First-principles data

MgIr2CoC (P4/mmm, tetragonal)
functional: rev-vdW-DF2
density of electronic states g(E) within roughly 0.2 eV on either side of the Fermi level: 0.630 states/eV per atom
spin polarisation of the electronic states near the Fermi level: 1.60 %
largest atomic spin magnetic moment: 0.385 μ_B

Sn2Sb2Te5 (P-3m1, trigonal)
functional: LAK
remark: doubtful: it includes the strain energy of another functional's geometry
E_f: -0.1 eV/atom

Sc2S3 (Fddd), +1.6% uniaxial strain along [001]
functional: DFT-HSE06
lattice parameter a: 7.376 angstrom
unit cell dimension b: 10.40 angstrom
lattice constant c: 22.44 angstrom
ρ: 2.873 g/cm^3
mean nearest-neighbor separation: 2.554 angstrom
shortest bond length from Sc to its first coordination sphere: 2.546 angstrom
experiment: unstrained Sc2S3 (orthorhombic, Fddd): density = 2.91 g/cm³ (298 K)

Mg3Cd2ZnO6 (P3m1, trigonal)
functional: MACE-MPA-0+D3(BJ) (machine-learned potential)
E_f: -2.0 eV/atom

Ti2InN (P63/mmc, hexagonal), ε_biax = +3% in the (0001) plane, all other strains zero
functional: DFT-r2SCAN
mean nearest-neighbor separation: 2.351 angstrom
shortest bond length from Ti to its first coordination sphere: 2.120 angstrom
maximum first-shell bond length around titanium: 2.120 angstrom

HgGeTe (Pmn21, orthorhombic), in the unit cell of HgGeSe
functional: DFT-r2SCAN
remark: doubtful: it relaxed to a cell whose proportions differ from the given one's by over 8%
density of electronic states g(E) within roughly 0.2 eV on either side of the Fermi level: 0.218 states/eV per atom

ordered In0.75Al0.25P (Cmmm, orthorhombic)
functional: DFT-PBEsol
density of electronic states g(E) within roughly 0.2 eV on either side of the Fermi level: 0.484 states/eV per atom

Zr7In (Cmmm), at 3 GPa
functional: SevenNet-l3i5 (machine-learned potential)
volume: 22 Å³/atom

Nb5Se4 (I4/m)
functional: AM05
density of electronic states g(E) within roughly 0.2 eV on either side of the Fermi level: 0.571 states/eV per atom

CsRb2CdF5 (Immm, orthorhombic), (100)-plane biaxial strain: -0.75%
functional: DFT-PBEsol
volume: 20 Å³/atom

WAlO4 (Immm), at 5 GPa
functional: DFT-r2SCAN
volume: 10 Å³/atom
experiment: WAlO4 (C2/m) at ambient pressure: volume = 9.78 Å³/atom (diffraction)

Hg2Tl4SeO (P2/m, monoclinic)
functional: DFT-PBEsol
volume: 27 Å³/atom

C6H2F4O2 (P21/c, monoclinic), (010)-plane biaxial strain: +3%
functional: HSE06+D3(BJ)
remark: without LO-TO splitting
highest optical phonon frequency at Γ: 3552 cm-1

PI5 (P4/nmm), at 2 GPa
functional: r²SCAN+D3(BJ)
lattice parameter a: 8.192 angstrom
lattice constant c: 6.362 angstrom
ρ: 5.176 g/cm^3
mean nearest-neighbor separation: 2.570 angstrom
shortest bond length from I to its first coordination sphere: 2.422 angstrom
maximum first-shell bond length around iodine: 2.644 angstrom

Au3BiSe4 (C2/m, monoclinic)
functional: DFT-PBEsol
volume: 23 Å³/atom

BiGaCl6 (R-3), on the lattice of BiAlCl6
functional: DFT-HSE06
elastic constant C33: 59.56 GPa
elastic constant C44: 27.29 GPa
ν_VRH: 0.234
vL (polycrystal): 3.565 km s⁻¹
transverse elastic wave velocity in the polycrystal: 2.100 km s⁻¹
ΘD (elastic): 237.1 K

GeSbTe3 (P21/m, monoclinic), +2.25% shear, axes [010] and [100]
functional: DFT-HSE06
calculated E_gap: 0.0 eV

BiAs2GaSe2Te4 (Pm, monoclinic)
functional: r²SCAN+rVV10
volume: 28 Å³/atom

Co4Ag3 (I4/mmm, tetragonal)
functional: DFT-PBEsol
ρ: 10.07 g/cm^3
mean nearest-neighbor separation: 2.490 angstrom
lattice parameter a: 2.705 angstrom
lattice constant c: 25.20 angstrom
mean bond length between the Ag site and its 12 nearest neighbours: 2.757 angstrom

Lu2ScAlO6 (C2/m, monoclinic), +1.5% [010] uniaxial strain
functional: DFT-r2SCAN
me*: 0.61 m_0

B2PAs (R3m, rhombohedral), (10-10)-plane biaxial strain: +1.2%
functional: DFT-HSE06
me*: 0.29 m_0

C16H24Cl2N2O4 (P-1, triclinic), ε_biax = +2% in the (001) plane, all other strains zero
functional: HISS
calculated minimum direct energy gap: 2.962 eV

Ru3Ir2PdNi6 (Pmm2, orthorhombic)
functional: HSEsol
calculated E_gap: 0.0 eV

HfVS3Se (Pm, monoclinic)
functional: DFT (LDA)
remark: doubtful: it includes the strain energy of another functional's geometry
E_f: -1.2 eV/atom